Experiment gives unstrained InP (F-43m) a volume of 25.03 Å³/atom (diffraction). Calculations on zinc-blende InP (F-43m) (-1% uniaxial strain along [111]) with Vashishta (force field) yield a mean atomic volume of 25.2 A^3/atom.